Computed values

triclinic FeVO4 (space group No. 2) by r2SCAN+U => largest atomic magnetic moment 3.99 Bohr magnetons, magnetisation μ0M 0.00 T, energy by which FM order is favored over the best competing order -10 meV per magnetic atom; vs expt.: ordered moment 4.51 μB (for Fe, the largest of three sites, along the ellipse's major axis, at 2 K, by neutron diffraction)
α-FeO(OH) by r2SCAN meta-GGA => bulk elastic modulus 118 GPa; vs expt.: bulk modulus 112.3 GPa (powder, energy-dispersive XRD in a multi-anvil press to 7.5 GPa)
YCoSi2 (space group No. 63) by r2SCAN meta-GGA => mass density 5.33 g/cc, signed distance to the hull of all other phases (positive above) 61 meV/atom, cohesion energy 5.24 eV/atom, electronic DOS g(EF) 0.29 per eV per atom
PaB12 (space group Fm-3m), compare: mixture by DFT-LDA => volume V calculated within the local density approximation (LDA) 7.83 Å3/atom, LDA formation energy -0.303 eV/atom
BaAl2Si4 (space group No. 36) by r2SCAN+D3 => magnetization M 0.00 μB/atom
MgCo6P4 (space group P-6m2) by r2SCAN meta-GGA => volume per atom 11.2 Å3/atom; vs expt.: volume 11.62 Å³/atom (diffraction)
SrAcCrO4 (space group No. 107) by r2SCAN meta-GGA => μ_0M (r2SCAN) 0.00 T
Ru2Cu (space group P-3m1) by DFT (PBE) => mass density 11.00 g/cc, signed distance to the hull of all other phases (positive above) 65 meV/atom, cohesion energy 5.61 eV/atom, electronic DOS g(EF) 0.76 per eV per atom
KCuCl2F (space group I4/mcm) by r2SCAN meta-GGA => enthalpy of formation -1.69 eV/atom
Mg3Co2Fe2O8 (space group No. 12) by r2SCAN+U => volume per atom 9.8 Å3/atom
BaZnPH (space group No. 129) by r2SCAN meta-GGA => high-frequency dielectric constant ε∞ (r2SCAN) 7.49
Ba3ReO2N3 (space group No. 12) by r2SCAN meta-GGA => volume per atom 18.4 Å3/atom
Cs2NaInF6 (space group Fm-3m) by r2SCAN+rVV10 => magnetization M 0.00 μB/atom
K3Au3PbPo (space group No. 160) by r2SCAN+rVV10 => bulk elastic modulus 21 GPa
Ba2PdUO6 (space group Fm-3m) by r2SCAN+U => enthalpy of formation -2.74 eV/atom
KIr4O8 (space group No. 216) by DFT (PBEsol) => mass density 8.63 g/cc, electronic DOS g(EF) 1.04 per eV per atom
BaLaMnMoO6 (space group No. 146) by r2SCAN+U => volume per atom 13.5 Å3/atom
Y2ZrO5 (space group No. 119) by r2SCAN meta-GGA => magnetization M 0.00 μB/atom
Na3TmPb2Bi2 (space group No. 69) by DFT (PBE) (remark: 4f moments left out) => magnetization M 0.00 μB/atom
TiMoCu (space group No. 129) by r2SCAN meta-GGA => magnetization M 0.00 μB/atom
Na2ZnF4 (space group Fd-3m) by r2SCAN meta-GGA => enthalpy of formation -2.79 eV/atom
Cs4MoO4(O2) (space group No. 5) by HSE06 hybrid DFT => calculated bandgap energy 2.53 eV
cubic perovskite TlMnCl3 by r2SCAN+rVV10 => calculated lowest direct bandgap 3.56 eV
(CNCl)(CCl4) (space group No. 156) by r2SCAN+D4 => mass density 1.63 g/cc, signed distance to the hull of all other phases (positive above) 200 meV/atom